MgZrZn (space group P4/nmm) ((001) plane strained biaxially by +3.6%) was studied in PBEsol, where its mean density of states in a window of roughly ±0.2 eV centred on E<sub>F</sub> equals 0.698 states/eV per atom, its E<sub>strain</sub> equals 10.30 meV/atom and its average in-plane stress (tensile positive) equals 0.839 GPa. Y<sub>4</sub>GaSi<sub>3</sub> (space group Cm) was studied in r²SCAN, where its mean density of states in a window of roughly ±0.2 eV centred on E<sub>F</sub> equals 0.555 states/eV per atom. BaRhGa<sub>3</sub> (space group I4mm) was studied in LAK, where its mean density of states in a window of roughly ±0.2 eV centred on E<sub>F</sub> equals 0.558 states/eV per atom. Within vdW-DF-cx, V3Cu4 (space group P6/mmm) is found to have a mean density of states in a window of roughly ±0.2 eV centred on E<sub>F</sub> of 0.679 states/eV per atom. Within WC, Ga2Al3N3P2 (space group R3m) (at 7.5 GPa) is found to have a mean density of states in a window of roughly ±0.2 eV centred on E<sub>F</sub> of 0.107 states/eV per atom. Ba2Zn3Si (space group P-6m2) was studied in HISS+SOC, where its mean density of states in a window of roughly ±0.2 eV centred on E<sub>F</sub> equals 0.435 states/eV per atom. Within TM, Cu2ZnSnSe3Te (space group Cm) (+2.4% biaxial strain in the (001) plane) is found to have a mean density of states in a window of roughly ±0.2 eV centred on E<sub>F</sub> of 0.063 states/eV per atom. BaMnGe (space group P4/nmm) was studied in LDA, where its mean density of states in a window of roughly ±0.2 eV centred on E<sub>F</sub> equals 1.131 states/eV per atom, its spin polarization near the Fermi level equals -39.97 % and its maximum spin magnetic moment on a single atom equals 3.181 Bohr magnetons. In the lab, BaMnGe (P4/nmm) shows an ordered moment of 3.7 μB (for Mn, by neutron diffraction). Ti2NSb (space group R3m) was studied in vdW-DF3-opt1, where its mean density of states in a window of roughly ±0.2 eV centred on E<sub>F</sub> equals 0.508 states/eV per atom and its avg. Fermi velocity v<sub>F</sub> equals 4.511 10⁵ m/s. In<sub>3</sub>BN<sub>2</sub>As<sub>2</sub> (space group Cm) was studied in PBEsol+D3(BJ), where its mean density of states in a window of roughly ±0.2 eV centred on E<sub>F</sub> equals 0.118 states/eV per atom. Within HSE06, PdAl (space group Pmmn) (at the lattice parameters of NiAl) is found to have a mean density of states in a window of roughly ±0.2 eV centred on E<sub>F</sub> of 0.291 states/eV per atom and an avg. Fermi velocity v<sub>F</sub> of 8.378 10⁵ m/s. V3Mo3Au2 (space group R32) was studied in PBEsol (remark: doubtful), where its mean density of states in a window of roughly ±0.2 eV centred on E<sub>F</sub> equals 1.221 states/eV per atom. Si<sub>2</sub>Te (space group Cmcm) (P = 2 GPa) was studied in HSE06, where its mean density of states in a window of roughly ±0.2 eV centred on E<sub>F</sub> equals 0.043 states/eV per atom. Within optB86b-vdW, CaCu<sub>2</sub>Si (space group R-3m) is found to have a mean density of states in a window of roughly ±0.2 eV centred on E<sub>F</sub> of 0.334 states/eV per atom and an avg. Fermi velocity v<sub>F</sub> of 6.937 10⁵ m/s. Within HSE06, ZrMgSi (space group P-6m2) (at the lattice parameters of ZrZnSi) is found to have a mean density of states in a window of roughly ±0.2 eV centred on E<sub>F</sub> of 0.136 states/eV per atom. Within SCAN, MoCuAl4 (space group I4/mmm) is found to have a mean density of states in a window of roughly ±0.2 eV centred on E<sub>F</sub> of 0.153 states/eV per atom. Within PBEsol, CuAl2-type Ta<sub>2</sub>Ni (space group I4/mcm) ((001) plane strained biaxially by +3%) is found to have a mean density of states in a window of roughly ±0.2 eV centred on E<sub>F</sub> of 0.960 states/eV per atom, an E<sub>strain</sub> of 35.17 meV/atom and an average in-plane stress (tensile positive) of 11.76 GPa. FeAgNi (space group I4mm) was studied in LDA (VWN), where its mean density of states in a window of roughly ±0.2 eV centred on E<sub>F</sub> equals 0.988 states/eV per atom, its avg. Fermi velocity v<sub>F</sub> equals 2.969 10⁵ m/s, its spin polarization near the Fermi level equals -66.94 % and its maximum spin magnetic moment on a single atom equals 2.597 Bohr magnetons. Y2Ni2Sn (space group Immm) was studied in AM05, where its mean density of states in a window of roughly ±0.2 eV centred on E<sub>F</sub> equals 0.734 states/eV per atom. Pt2Mo-type VNi<sub>2</sub> (space group Immm) (-2.4% (001) biaxial strain, out-of-plane dimension fixed) was studied in r²SCAN, where its mean density of states in a window of roughly ±0.2 eV centred on E<sub>F</sub> equals 0.743 states/eV per atom, its avg. Fermi velocity v<sub>F</sub> equals 3.898 10⁵ m/s, its E<sub>strain</sub> equals 23.63 meV/atom and its average in-plane stress (tensile positive) equals -15.20 GPa. Cu<sub>3</sub>Zn (space group Pmm2) was studied in LDA, where its mean density of states in a window of roughly ±0.2 eV centred on E<sub>F</sub> equals 0.258 states/eV per atom and its avg. Fermi velocity v<sub>F</sub> equals 10.03 10⁵ m/s. Within LDA, ordered NbTaGe<sub>0.5</sub>Si<sub>0.5</sub> (space group P4mm) is found to have a mean density of states in a window of roughly ±0.2 eV centred on E<sub>F</sub> of 0.518 states/eV per atom. Hf<sub>2</sub>TiSe<sub>4</sub>Te<sub>2</sub> (space group P3m1) (under +4.5% shear between [11-20] and [0001]) was studied in r2SCAN+D3(BJ), where its mean density of states in a window of roughly ±0.2 eV centred on E<sub>F</sub> equals 0.216 states/eV per atom, its E<sub>strain</sub> equals 1.831 meV/atom and its shear stress component equals 0.497 GPa. Ba<sub>2</sub>SrZn (space group P4mm) was studied in HSEsol+SOC, where its mean density of states in a window of roughly ±0.2 eV centred on E<sub>F</sub> equals 1.036 states/eV per atom and its avg. Fermi velocity v<sub>F</sub> equals 2.950 10⁵ m/s. Within MS2, ZrNb (space group Pm-3m) is found to have a mean density of states in a window of roughly ±0.2 eV centred on E<sub>F</sub> of 1.925 states/eV per atom and an avg. Fermi velocity v<sub>F</sub> of 4.173 10⁵ m/s. Within PBEsol, LaZn<sub>3</sub>Al (space group I4mm) is found to have a mean density of states in a window of roughly ±0.2 eV centred on E<sub>F</sub> of 0.443 states/eV per atom, a Voigt–Reuss–Hill shear modulus of 43.98 GPa, a Hill-averaged Young's modulus of 111.2 GPa, an elastic tensor component C<sub>11</sub> of 148.5 GPa, an elastic tensor component C<sub>12</sub> of 27.99 GPa and an elastic tensor component C<sub>13</sub> of 60.51 GPa. Sc<sub>4</sub>TiC<sub>4</sub> (space group I4/m) was studied in LDA, where its mean density of states in a window of roughly ±0.2 eV centred on E<sub>F</sub> equals 0.637 states/eV per atom. Within PBEsol, NiGeN<sub>2</sub> (space group P6<sub>3</sub>/mmc) is found to have a mean density of states in a window of roughly ±0.2 eV centred on E<sub>F</sub> of 0.313 states/eV per atom, a Voigt–Reuss–Hill shear modulus of 101.0 GPa, a Hill-averaged Young's modulus of 258.1 GPa, an elastic tensor component C<sub>11</sub> of 279.1 GPa, an elastic tensor component C<sub>12</sub> of 118.0 GPa and an elastic tensor component C<sub>13</sub> of 119.9 GPa. ordered TaMo<sub>0.5</sub>W<sub>1.5</sub> (space group Cmmm) was studied in r2SCAN+D3(BJ)-ATM, where its mean density of states in a window of roughly ±0.2 eV centred on E<sub>F</sub> equals 0.485 states/eV per atom. IrCu<sub>3</sub>Ag<sub>2</sub> (space group P-3m1) was studied in r²SCAN, where its mean density of states in a window of roughly ±0.2 eV centred on E<sub>F</sub> equals 0.518 states/eV per atom. Within MS2, SrAuNiZn (space group R3m) is found to have a mean density of states in a window of roughly ±0.2 eV centred on E<sub>F</sub> of 0.577 states/eV per atom and an avg. Fermi velocity v<sub>F</sub> of 4.808 10⁵ m/s. Within HSE12s, ZnY<sub>3</sub>N (space group Pmmm) (at the lattice parameters of MgY<sub>3</sub>N) is found to have a mean density of states in a window of roughly ±0.2 eV centred on E<sub>F</sub> of 0.547 states/eV per atom.